## ZrI2, chlorine replacing iodine (site 1 of 2) in a sheet, substitution level 1/24
HISS results
electron affinity χ: 3.68 eV

## orthorhombic Mg2MnGaN4(110) surface [Pmn2_1], thickness t = 8.5 Å
MS1 results
electron affinity χ: 2.81 eV

## tetragonal TlHBr2(100) surface [I4/mcm], thickness t = 14.7 Å
DFT-LDA results
electron affinity χ: 3.70 eV

## MgHfO3 [R-3], (10-11) surface, 13.1 Å film
DFT (PBEsol) results
electron affinity χ: 2.55 eV

## orthorhombic Cs2HgClBr3(100) surface [Immm], thickness t = 13.6 Å
HSE06 hybrid DFT results
electron affinity χ: 3.79 eV

## hexagonal MoTe2 [P-6m2], atomically thin sheet, thickness of 3 layers
HISS+SOC results
remark: doubtful
electron affinity χ: 3.91 eV
measured: MoTe2 (P63/mmc): electron affinity 4.14 eV (film, 5.6 nm, UPS valence edge combined with the Tauc gap)

## rhombohedral GaF3(10-10) surface, thickness t = 5.8 Å
DFT (PBEsol) results
electron affinity χ: 5.60 eV

## ScSiSe3, Ge substituting for Si in a sheet, 1 in 8
r²SCAN+D3(BJ) results
electron affinity χ: 4.87 eV

## orthorhombic MgSnO2(010) surface [Ama2], thickness t = 9.3 Å
DFT (PBEsol) results
electron affinity χ: 2.70 eV

## LaTaN2O [Pbcm], (010) surface, 8.4 Å film
vdW-DF results
electron affinity χ: 3.16 eV

## BaInTaO5 [C2/c], (010) surface, 9.7 Å film
r2SCAN meta-GGA results
electron affinity χ: 4.09 eV

## InGa2Te3, neutral tellurium monovacancy (site 2 of 6) in a sheet, 36 atoms per supercell
r2SCAN meta-GGA results
remark: doubtful
electron affinity χ: 3.84 eV

## rhombohedral KIrF6(11-20) surface [R-3m], thickness t = 3.8 Å
r2SCAN meta-GGA results
electron affinity χ: 6.75 eV

## hexagonal MgO(11-20) surface [P6_3mc], thickness t = 6.5 Å
DFT (PBEsol) results
electron affinity χ: 2.68 eV
measured: MgO (Fm-3m): electron affinity 0.85 eV

## low-cristobalite AlPO4(110) surface [C222_1], thickness t = 10.2 Å
LAK results
electron affinity χ: 2.61 eV

## cubic SrCaSn(110) surface [F-43m], thickness t = 10.9 Å
TASK results
electron affinity χ: 1.78 eV

## tetragonal CsLiI2(001) surface [P4/nmm], thickness t = 10.5 Å
DFT (PBEsol) results
electron affinity χ: 1.78 eV

## hexagonal Al3As2Sb(10-10) surface [P6_3mc], thickness t = 3.6 Å
r2SCAN meta-GGA results
electron affinity χ: 3.12 eV

## tetragonal Ga2SiSe(110) surface [I-42d], thickness t = 6.0 Å
HISS results
electron affinity χ: 4.63 eV

## tetragonal Zn2GeTe4(101) surface [I-42m], thickness t = 5.3 Å
r2SCAN meta-GGA results
electron affinity χ: 3.93 eV

## tetragonal GdCuOSe(100) surface [P4/nmm], thickness t = 7.8 Å
HSE06 hybrid DFT results
electron affinity χ: 2.22 eV

## rhombohedral Mg3V2O8(0001) surface [R-3m], thickness t = 9.1 Å
r2SCAN meta-GGA results
electron affinity χ: 5.61 eV

## hexagonal LaLuO3(11-20) surface [P6_3/mmc], thickness t = 5.7 Å
r2SCAN meta-GGA results
electron affinity χ: 1.44 eV

## Rb2NaAs [P63/mmc], (11-20) surface, 10.8 Å film
HSEsol results
electron affinity χ: 2.30 eV

## RbLiSe [P4/nmm], (100) surface, 11.4 Å film
HSE06 hybrid DFT results
electron affinity χ: 1.66 eV

## monoclinic Pb2Sn2SeTe3(100) surface [C2/m], thickness t = 21.8 Å
r²SCAN+rVV10+SOC results
electron affinity χ: 4.51 eV

## tetragonal NaMg2AlS4(100) surface [I-42m], thickness t = 15.0 Å
OFR2 results
electron affinity χ: 3.61 eV

## PbSeO4 [P21/c], (001) surface, 10.5 Å film
r²SCAN+rVV10 results
electron affinity χ: 3.74 eV

## rhombohedral KMg2Cd2As3(11-20) surface [R-3m], thickness t = 4.4 Å
HSE06 hybrid DFT results
electron affinity χ: 2.72 eV

## orthorhombic CoTeMoO6 [P2_12_12], atomically thin sheet, 1L nanosheet
rVV10 results
remark: not the ground state
electron affinity χ: 5.72 eV

## triclinic In2Al2AsSb3(010) surface [P1], thickness t = 4.4 Å
optPBE-vdW results
electron affinity χ: 3.85 eV

## trigonal CdAt2 [P-3m1], atomically thin sheet, thickness of 3 layers
r²SCAN+D3(BJ) results
electron affinity χ: 3.95 eV